Q: What does LDA give for Si<sub>As</sub> (site 2 of 2) in Al<sub>8</sub>P<sub>5</sub>As<sub>3</sub> (Cm) (16.7% Si substitution)?
A: The theoretical maximum gap around the Fermi energy is 1.360 eV and the theoretical energy separation between the highest filled and lowest empty states is 0.000 eV.

Task: estimate the BLYP result for Zr substituting for Hf (site 3 of 3) in Hf5Ti2C7 (P-1) (1 in 10) (remark: doubtful: it includes the strain energy of another functional's geometry).
Answer: substitution energy E<sub>sub</sub> 0.17 eV

Q: What does r2SCAN give for Rh<sub>Ge</sub> in thortveitite-type In<sub>2</sub>Ge<sub>2</sub>O<sub>7</sub> (C2/m) (substitution level 1/8)?
A: The M<sub>tot</sub> per cell is 1 μB and the largest atomic spin magnetic moment is 0.521 μB.

Task: estimate the PBEsol result for the (101) surface of Fe8N (I4/mmm) (4.1 Å film).
Answer: WF 4.85 eV

Q: What does HSE06 give for O<sub>i</sub><sup>0</sup> in BaSrAl<sub>4</sub>O<sub>8</sub> (Imm2) (28-atom supercell)?
A: The theoretical maximum gap around the Fermi energy is 6.117 eV and the theoretical energy separation between the highest filled and lowest empty states is 6.117 eV.

Task: estimate the HSE06 result for the (11-20) Sn<sub>2</sub>Ge<sub>3</sub>Se<sub>2</sub>Te<sub>3</sub> surface (R3m) (slab thickness = 8.3 Å).
Answer: mean nearest-neighbor separation 2.719 angstrom, extent of the slab's atomic coordinates along the surface normal 6.639 angstrom and shortest nearest-neighbor distance 2.517 angstrom

Q: What does PBEsol give for N<sub>S</sub> (8-fold site) in Rb<sub>6</sub>HgS<sub>4</sub> (P6<sub>3</sub>mc) (substitution level 1/16)?
A: The substitution energy E<sub>sub</sub> is 4.81 eV.

Task: estimate the MACE-MPA-0 (machine-learned potential) result for v<sub>Ni</sub><sup>0</sup> in Ni<sub>4</sub>AuAl<sub>3</sub> (P4/mmm) (32-atom cell, μ<sub>i</sub> = μ<sub>i</sub>(pure element)).
Answer: formation enthalpy 0.93 eV

Task: estimate the HISS result for the (100) surface of Mg3Y2Co2 (Cmmm) (9.3 Å film).
Answer: DOS near E<sub>F</sub> (about ±0.2 eV) 0.480 states/eV per atom

Q: What does LDA give for Ti<sub>5</sub>VPb<sub>2</sub>O (Cm) (remark: doubtful: it includes the strain energy of another functional's geometry)?
A: The enthalpy of formation is -0.76 eV/atom.

Task: estimate the optB88-vdW result for the (101) BaPbCl<sub>4</sub> surface (P4/mmm) (slab thickness = 4.1 Å).
Answer: VBM depth below vacuum 6.85 eV

Task: estimate the PBEsol result for the (10-10) wurtzite BP surface (slab thickness = 13.8 Å).
Answer: theoretical E<sub>g</sub> (direct) 1.323 eV
As measured, BP (F-43m) has a smallest direct gap of 4.25 eV (film, photo- and electroreflectance).

Task: estimate the HISS result for the (110) surface of CoNi2Te2 (Ibam) (10.3 Å film).
Answer: WF 4.69 eV

Q: What does HSE06 give for the (010) Ta<sub>2</sub>Ni<sub>2</sub>GeSi surface (Pmc2<sub>1</sub>) (slab thickness = 14.1 Å) (remark: doubtful: it includes the strain energy of another functional's geometry)?
A: The E<sub>surf</sub> is 2.73 J m-2.

Task: estimate the HSE06+D3(BJ) result for S<sub>Se</sub><sup>0</sup> (next to 3 Mo) in NbMo<sub>3</sub>S<sub>4</sub>Se<sub>4</sub> (P-6m2) (36-atom supercell).
Answer: DOS near E<sub>F</sub> (about ±0.4 eV) 0.172 states/eV per atom

Q: What does r2SCAN give for TiTaNb<sub>2</sub>C<sub>3</sub> (R3m)?
A: The enthalpy of formation is -0.75 eV/atom.

Task: estimate the BEEF-vdW result for the (100) SrCu<sub>3</sub>Ge<sub>2</sub> surface (C2/m) (slab thickness = 7.1 Å) (remark: doubtful: it includes the strain energy of another functional's geometry).
Answer: E<sub>surf</sub> 0.95 J m-2

Task: estimate the r2SCAN result for Rb5CuBiSb (R3m).
Answer: Debye temperature from elastic constants 103.9 K

Q: What does HSE12 give for the (10-10) HfTiInN surface (P-3m1) (slab thickness = 8.2 Å) (remark: doubtful: it includes the strain energy of another functional's geometry)?
A: The E<sub>surf</sub> is 2.35 J m-2.

Task: estimate the DD-RSH-CAM result for a neutral Cd-on-Sb antisite in RaCdSbF (P4/nmm) (32-atom cell) (remark: doubtful).
Answer: M<sub>tot</sub> per cell 1 μB and largest atomic spin magnetic moment 0.075 μB

Task: estimate the HSE12 result for the (010) Nb<sub>2</sub>Ni<sub>2</sub>GeSi surface (Pmc2<sub>1</sub>) (slab thickness = 14.2 Å).
Answer: theoretical bandgap 0.00 eV

Task: estimate the r2SCAN result for Cd<sub>In</sub> in RuIn<sub>2</sub> (P4/mmm) (substitution level 1/16).
Answer: cell parameter a 4.553 angstrom, cell length c 3.043 angstrom, ⟨d<sub>NN</sub>⟩ (dopant site, 10-fold coordination) 2.987 angstrom and relative change in mean atomic volume -0.095 %

Task: estimate the HSE06 result for Pb<sub>In</sub> (site 2 of 5) in In<sub>5</sub>GaP<sub>4</sub>Sb<sub>2</sub> (Cm) (substitution level 1/15).
Answer: theoretical maximum gap around the Fermi energy 0.221 eV and theoretical energy separation between the highest filled and lowest empty states 0.000 eV

Q: What does r2SCAN+D3(BJ) give for a sheet of NbSn<sub>3</sub>S<sub>8</sub> (P2/m) (layer count 2)?
A: The mean nearest-neighbor separation is 2.515 angstrom, the thickness d from the bottommost to the topmost atom is 9.080 angstrom and the mean layer spacing is 5.917 angstrom.